DFT results

When a 2D sheet of TiSSe (space group P3m1) (1 layer) is calculated with DFT (PBEsol) (remark: doubtful: it includes the strain energy of another functional's geometry), the formation energy is -1.24 eV/atom. When a sheet of PbSO3 is calculated with r2SCAN meta-GGA, the formation energy is -1.26 eV/atom. When Ga2Sc2PN3 (space group I4/mmm) is calculated with WC (remark: doubtful: it includes the strain energy of another functional's geometry), the formation energy is -0.95 eV/atom. When Ga2AlAs2Sb (space group Cm) is calculated with DFT (PBE), the formation energy is -0.30 eV/atom. When a 2D sheet of GeBiSbTe4 (space group R3m) (1 layer) is calculated with r2SCAN meta-GGA (remark: doubtful: it includes the strain energy of another functional's geometry), the formation energy is -0.12 eV/atom. When La2Zn (space group I4/mcm) is calculated with DFT (PBEsol), the formation energy is -0.16 eV/atom. We ran DFT (PBE) on In5GaAs6 (space group Cm) and found that its formation energy is -0.25 eV/atom. When Si2CGe (space group P3m1) is calculated with r2SCAN meta-GGA, the formation energy is 0.32 eV/atom. When Ti4Ni4SiGe3 (space group Pm) is calculated with SevenNet-l3i5 (machine-learned potential), the formation energy is -0.75 eV/atom. When HfSn2GeO8 (space group Pmmm) is calculated with MACE-MPA-0 (machine-learned potential), the formation energy is -2.23 eV/atom. When BiSbSe3 (space group R3m) is calculated with r²SCAN+D4 (remark: doubtful: it includes the strain energy of another functional's geometry), the formation energy is -0.35 eV/atom. We ran DFT (PBEsol) on magnesium aluminate spinel (space group Fd-3m) and found that its formation energy is -3.02 eV/atom. In the lab, MgAl2O4 (Fd-3m) shows a formation enthalpy of -2299.9 kJ/mol (298 K). When ordered GaSb0.75P0.25 (space group P-43m) is calculated with DFT (PBE), the formation energy is -0.18 eV/atom. When a sheet of TlInI2 is calculated with DFT (PBE), the formation energy is -0.64 eV/atom. When In4GaB3Al2Sb10 (space group C2) is calculated with PET-OMat-S (machine-learned potential), the formation energy is 0.15 eV/atom. When ZrMoN2 (space group P-6m2) is calculated with revPBE (remark: doubtful: it includes the strain energy of another functional's geometry), the formation energy is -0.96 eV/atom. We ran PBE+D3(BJ) on HfZrSe4 (space group C2/m) and found that its formation energy is -1.34 eV/atom. When Si3Ge2Sn (space group P3m1) is calculated with revPBE (remark: doubtful: it includes the strain energy of another functional's geometry), the formation energy is 0.12 eV/atom. When Sn3GeSi8 (space group P1) is calculated with DFT (PBEsol), the formation energy is 0.08 eV/atom. We ran PET-OMat-S (machine-learned potential) on ordered Cd0.5Zn0.5Cl2 (space group C2/m) (remark: doubtful: it includes the strain energy of another functional's geometry) and found that its formation energy is -1.25 eV/atom. We ran r²SCAN+rVV10 on aluminum sulfide (space group R-3c) and found that its formation energy is -1.30 eV/atom. When Al2S3 (P61) is measured, the formation enthalpy is -724 kJ/mol (single crystal, 298 K). When NaIn2 (space group P6/mmm) is calculated with PET-OMat-S (machine-learned potential), the formation energy is -0.14 eV/atom. We ran DFT (PBE) on Y2Sc3N5 (space group C2/m) (remark: doubtful: it includes the strain energy of another functional's geometry) and found that its formation energy is -1.77 eV/atom. When Bi2Sb2As3Br3 (space group Cm) is calculated with PBE+D3(BJ), the formation energy is -0.22 eV/atom. When CoNiSi4 (space group R-3m) is calculated with DFT-LDA (remark: doubtful: it includes the strain energy of another functional's geometry), the formation energy is -0.57 eV/atom. We ran DFT (PBEsol) on Bi3SbSeTe5 (space group Cm) and found that its formation energy is -0.21 eV/atom. We ran r2SCAN meta-GGA on B2 RuTi (space group Pm-3m) and found that its formation energy is -0.85 eV/atom. Measurements on RuTi (Pm-3m) find a formation enthalpy of -154 kJ/mol, or -0.7981 eV/atom (calorimetry). When PtNi2Al3 (space group Cmmm) is calculated with DFT (PBE) (remark: doubtful: it includes the strain energy of another functional's geometry), the formation energy is -0.72 eV/atom. We ran DFT (PBEsol) on zinc-blende GaAs (space group F-43m) and found that its formation energy is -0.31 eV/atom. Experiment gives it a formation enthalpy of -74.1 kJ/mol (zincblende, 298.15 K). When a sheet of WMoO4 (space group Cm) (1 layer) is calculated with PBE+D3(BJ), the formation energy is -1.84 eV/atom. When ordered Na0.75Li0.25S (space group P-6m2) is calculated with DFT-LDA (remark: doubtful: it includes the strain energy of another functional's geometry), the formation energy is -1.01 eV/atom. We ran r²SCAN+D3(BJ) on PbHgTe2 (space group R3m) and found that its formation energy is -0.15 eV/atom.